DFT results

La<sub>5</sub>Ga<sub>2</sub> in #15, (100) surface plane, 8.0-Å-thick slab by r2SCAN+D3(BJ) -> density of states within about 0.2 eV of the Fermi level 1.119 states/eV per atom
Ag8SbAs2 in C2/m by DFT (PBEsol) -> energy of formation 0.12 eV per atom
Mg<sub>3</sub>ScZn<sub>8</sub> in #156, neutral point defect Sc<sub>Zn</sub> (site 4 of 4), 36-atom host supercell, chemical potentials taken from the elemental phases by DFT (LDA) (remark: doubtful: it includes the strain energy of another functional's geometry) -> defect formation energy 0.20 eV
HfTi<sub>3</sub>Cr<sub>3</sub>N<sub>7</sub> in #107, point defect O<sub>N</sub> (site 6 of 7), dopant: O, 14.3% by DFT (r2SCAN) (remark: not the ground state) -> lattice constant a 3.037 Å, lattice constant c 29.70 Å, mean distance from the doped site to its 6 nearest neighbours 2.175 Å, change in volume per atom 1.073 %
VB3 in C2/m, neutral V vacancy, 24-atom cell, V-rich by hybrid DFT (HSE06) (remark: doubtful: it includes the strain energy of another functional's geometry) -> defect formation energy 5.41 eV
molybdenum tetrachloride (MoCl<sub>4</sub>) in #12 by HSE12s -> calculated band gap 1.05 eV
La<sub>2</sub>InBi<sub>5</sub> in #65, point defect Hg<sub>In</sub>, 1 out of 4 by DFT (PBEsol) -> substitution energy -0.01 eV
ScNiP in #62, (010) surface plane, 7.4-Å-thick slab by AM05 -> density of states within about 0.2 eV of the Fermi level 0.486 states/eV per atom
Zr2S3 in R-3, neutral Zr vacancy (site 1 of 3), 40-atom cell by hybrid DFT (HSE06) -> density of states within about 0.4 eV of the Fermi level 0.308 states/eV per atom
Bi<sub>5</sub>Se<sub>8</sub> in #216, (001) surface plane, 6.0-Å-thick slab by DFT (PBEsol) -> density of states within about 0.2 eV of the Fermi level 0.420 states/eV per atom
CaTa2O6 in C2/m, neutral O interstitial, 36-atom cell by hybrid DFT (HSE06) -> calculated widest gap near the Fermi level 5.236 eV, calculated gap between filled and empty levels 5.236 eV [observed: undoped CaTa2O6 (phase not stated): band gap = 4.0 eV]
Cs<sub>2</sub>Hg<sub>3</sub>Ge<sub>2</sub>S<sub>8</sub> in #2, (110) surface plane, 8.0-Å-thick slab by hybrid DFT (HSE06) -> ionization potential 6.24 eV
CaIrSn<sub>3</sub> in #107, (100) surface plane, 7.1-Å-thick slab by DFT (PBEsol) (remark: doubtful: the cells may differ in a second way, such as a distortion that only some of them made, so their differences needn't come from the stated change) -> surface energy 0.78 J/m²
SrHOI in P63mc by HSE06+SOC -> calculated widest gap near the Fermi level 4.277 eV, calculated gap between filled and empty levels 4.277 eV
CaZn<sub>2</sub>Al<sub>2</sub> in #139, (100) surface plane, 6.1-Å-thick slab by DFT (r2SCAN) -> calculated band gap 0.00 eV
Mg<sub>4</sub>Pt<sub>2</sub>GaSi in #187 by DFT (PBEsol) -> lowest optical phonon at the zone centre (negative if imaginary) 71.26 cm⁻¹
triclinic bismuth tantalate, point defect Zr<sub>Ta</sub> (site 2 of 2), 1 out of 4 by hybrid DFT (HSE06) -> calculated widest gap near the Fermi level 2.864 eV, calculated gap between filled and empty levels 0.828 eV, net spin moment of the cell 1 μB, largest spin moment on one atom 0.237 μB [observed: undoped BiTaO4 (P-1): band gap = 2.77 eV (powder, UV-visible diffuse reflectance)]
AlB2-type tantalum diboride in #191, point defect O<sub>B</sub>, 1 out of 16 by AM05 -> density of states within about 0.4 eV of the Fermi level 0.267 states/eV per atom
TiIn<sub>3</sub> in #139, (100) surface plane, 4.2-Å-thick slab by HISS -> work function 4.11 eV
Sr<sub>2</sub>Zn<sub>6</sub>Ga<sub>3</sub>, slab cut parallel to the (10-10) plane, ~13 Å thick, indexed on the ordered crystal's axes by hybrid DFT (HSE06) -> density of states within about 0.2 eV of the Fermi level 0.359 states/eV per atom
SrGeV<sub>2</sub>O<sub>8</sub> in #12, (100) surface plane, 4.2-Å-thick slab by PET-OMat-S (machine-learned potential) -> surface energy 1.52 J/m²
Ca<sub>3</sub>Mg<sub>2</sub>Cu<sub>2</sub>P<sub>4</sub> in #164, neutral point defect V<sub>Cu</sub>, 33-atom host supercell, chemical potentials taken from the elemental phases by hybrid DFT (HSE06) (remark: doubtful: it includes the strain energy of another functional's geometry) -> defect formation energy 1.00 eV
Fe2Co in P-3m1 by hybrid DFT (HSE06) -> net moment 2.45 μB per atom
InGa<sub>4</sub>PAs<sub>4</sub> in #44, (010) surface plane, 6.0-Å-thick slab by PBEsol+D3 -> electron affinity 4.78 eV
Pd4Au4Bi in I4/mmm, (110) surface, 12.3 Å film by r2SCAN+SOC -> work function 5.08 eV
MgTiZn in #129, (100) surface plane, 7.9-Å-thick slab by DFT (r2SCAN) -> surface energy 1.44 J/m²
lead(II) sulfite (PbSO<sub>3</sub>) in #11, (010) surface plane, 10.6-Å-thick slab by DFT (r2SCAN) -> surface energy 0.41 J/m²
Ba2Cd2Sb3 in C2/m, neutral Ba vacancy (10-fold site), 28-atom cell, from the pure elements by PET-OMat-S (machine-learned potential) -> defect formation energy 3.50 eV
Sr<sub>3</sub>Ta<sub>2</sub>O<sub>8</sub> in #166 by mBEEF -> median energy of the optical transitions 9.562 eV
LiGdO2 in Pnma, (100) surface, 11.3 Å film by PBEsol+SOC -> largest spin moment on one atom 6.732 μB, largest orbital moment on one atom, in size 0.021 μB
nickel(II) tungstate (NiWO<sub>4</sub>) in #13, point defect Al<sub>Ni</sub>, 1 out of 4 by DFT (PBEsol) (remark: not the ground state) -> substitution energy -5.12 eV
Mg<sub>5</sub>VO<sub>6</sub> in #12, neutral point defect F<sub>i</sub>, 36-atom host supercell, chemical potentials taken from the elemental phases by DFT (PBEsol) -> defect formation energy -0.30 eV